DFT results

zinc metastannate in R32, No. 155
functional: DFT (PBEsol)
electron effective mass m*: 0.18 m0

Lu4Y2O9 in R3
functional: r2SCAN meta-GGA
electron effective mass m*: 0.81 m0

ordered SnZr<sub>0.5</sub>Ti<sub>0.5</sub>O<sub>3</sub> in P4/mmm, No. 123
functional: DFT (PBEsol)
calculated density: 6.038 g/cm³
mean distance to the closest neighbouring atom: 2.129 angstrom
unit-cell parameter a: 4.033 angstrom
lattice parameter c: 7.988 angstrom
average distance from the Sn site to its 12 nearest neighbors: 2.844 angstrom

Mo<sub>3</sub>W<sub>4</sub> in Fmmm, No. 69, -0.5% biaxial strain in the (001) plane
functional: PET-OMat-S (machine-learned potential)
strain energy: 1.149 meV/atom
average of the two in-plane principal stresses (tension taken as positive): -2.370 GPa

C<sub>3</sub>Ti<sub>4</sub> in R-3m, No. 166, -3% biaxial strain in the (10-10) plane
functional: PET-OMAD-S (machine-learned potential)
strain energy: 13.98 meV/atom
average of the two in-plane principal stresses (tension taken as positive): -6.137 GPa

As<sub>3</sub>GaIn<sub>2</sub> in Imm2, No. 44, on the lattice of In2GaP3
functional: PW91
calculated bandgap energy: 0.6 eV

BiSb<sub>7</sub> in R3m, No. 160
functional: MACE-MPA-0 (machine-learned potential)
heat of formation: 0.0 eV/atom

GeO<sub>8</sub>Si<sub>2</sub>Zr in C2, No. 5
functional: HSE06@PBE
calculated bandgap energy: 6.5 eV

Ga<sub>2</sub>InN<sub>3</sub> in P3m1, No. 156, +3% biaxial strain in the (0001) plane, other dimensions held
functional: DFT (PBEsol)
remark: doubtful: the gap is so narrow that the bands may be inverted
electron effective mass m*: 0.06 m0

ordered SnS<sub>0.25</sub>SeTe<sub>0.75</sub> in Pm, No. 6, on the lattice of Mo4SSe4Te3
functional: rVV10
mean distance to the closest neighbouring atom: 2.669 angstrom
average distance from the Sn site to its 6 nearest neighbors: 2.956 angstrom

B<sub>3</sub>Ni<sub>4</sub> in C2/c, No. 15
functional: r2SCAN meta-GGA
average volume per atom: 8 A^3/atom
observed: volume 8.52 Å³/atom (diffraction)

Cd2ZnS3 in I-4m2, +1% uniaxial strain along [100]
functional: HSE06@PBE
calculated bandgap energy: 2.2 eV

Ga<sub>2</sub>Ge<sub>2</sub>S<sub>5</sub> in P-3m1, No. 164
functional: rVV10
heat of formation: -0.5 eV/atom

MgO<sub>3</sub>Zn<sub>2</sub> in Cc, No. 9, -1.5% uniaxial strain along [001]
functional: MACE-MPA-0 (machine-learned potential)
average volume per atom: 12 A^3/atom

Ruddlesden–Popper La<sub>2</sub>Na<sub>2</sub>O<sub>10</sub>Ti<sub>3</sub>, at 2 GPa
functional: DFT (PBEsol)
relative change in volume ΔV/V<sub>0</sub>: -1.471 %

Al8P7As in Cm
functional: DFT (PBE)
hole effective mass (harmonic mean over directions): 0.310 m0

Sc2AlP3 in P-6m2, on the lattice of Sc2AlAs3
functional: DFT (PBE)
mean distance to the closest neighbouring atom: 2.724 angstrom
average distance from the P site to its 6 nearest neighbors: 2.735 angstrom

BiF<sub>10</sub>P in P-1, No. 2, +2% biaxial strain in the (010) plane
functional: HSE06@PBE
calculated E<sub>g</sub> (direct): 3.930 eV

Cu<sub>2</sub>Pt<sub>3</sub> in P-3m1, No. 164
functional: SevenNet-0 (machine-learned potential)
wavenumber of the lowest-lying optical phonon at the Brillouin zone centre (negative if imaginary): 64.40 1/cm

Au<sub>3</sub>Ni<sub>3</sub>Sn<sub>2</sub> in Pm, No. 6
functional: WC
density of states within about 0.2 eV of the Fermi energy: 0.480 states/eV per atom

AuMn<sub>2</sub>Zn in P4/mmm, No. 123
functional: DFT (PBE)
remark: not the ground state; without LO-TO splitting
maximum zone-center phonon frequency (no LO-TO splitting): 213 1/cm

cadmium(II) sulfide in P6<sub>3</sub>mc, No. 186, +1.5% biaxial strain in the (10-10) plane
functional: DFT (PBEsol)
average volume per atom: 25 A^3/atom
observed: unstrained CdS (F-43m): volume 24.81 Å³/atom (diffraction)

InNi<sub>3</sub>Pd<sub>3</sub>Sn in Pmm2, No. 25
functional: r2SCAN meta-GGA
calculated density: 9.549 g/cm³
mean distance to the closest neighbouring atom: 2.516 angstrom
unit-cell parameter a: 2.912 angstrom
lattice constant b: 7.528 angstrom
lattice parameter c: 5.783 angstrom
mean first-shell distance ⟨R⟩ for the Pd site: 2.805 angstrom

InGaSSe, sheet, +2% uniaxial strain along a shortest lattice vector
functional: DFT (PBE)
mean distance to the closest neighbouring atom: 2.528 angstrom
height difference Δz between the highest and lowest atoms: 5.017 angstrom
distance from gallium to the closest atom in its first coordination shell: 2.430 angstrom
d<sub>max</sub> from Ga to its first coordination shell: 2.645 angstrom
in-plane strain perpendicular to the loading direction: -0.523 %

ordered AlP<sub>0.5</sub>As<sub>0.25</sub>Sb<sub>0.25</sub> in R3m, No. 160
functional: DFT (PBE)
heat of formation: -0.4 eV/atom

BiHf<sub>2</sub>NaO<sub>6</sub> in P4/mmm, No. 123
functional: DFT (PBEsol)
average volume per atom: 13 A^3/atom

ordered ZnS<sub>0.5</sub>Se<sub>0.5</sub> in P3m1, No. 156
functional: DFT-LDA
average volume per atom: 20 A^3/atom

C<sub>3</sub>Ge<sub>3</sub>Si<sub>5</sub>Zr in Pm, No. 6, at 16 GPa
functional: PET-OMAD-S (machine-learned potential)
average volume per atom: 13 A^3/atom

ordered Ca<sub>0.5</sub>Sr<sub>0.5</sub>SnO<sub>3</sub> in P4/mmm, No. 123
functional: MACE-MPA-0 (machine-learned potential)
average volume per atom: 14 A^3/atom

Ni<sub>6</sub>Si<sub>6</sub>Zr in P6/mmm, No. 191, +0.75% uniaxial strain along [0001]
functional: r2SCAN meta-GGA
unit-cell parameter a: 4.904 angstrom
lattice parameter c: 7.580 angstrom
calculated density: 6.436 g/cm³
mean distance to the closest neighbouring atom: 2.378 angstrom
distance from zirconium to the closest atom in its first coordination shell: 2.614 angstrom
d<sub>max</sub> from Zr to its first coordination shell: 3.106 angstrom

BaCl<sub>2</sub>O<sub>2</sub>Zr in P4mm, No. 99
functional: DFT (PBE)
electron effective mass m*: 0.75 m0

ordered MgS<sub>0.5</sub>Se<sub>0.5</sub> in P3m1, No. 156, +1% uniaxial strain along [0001]
functional: r²SCAN+D3(BJ)
strain energy: 0.410 meV/atom
σ (uniaxial, tension positive): 0.596 GPa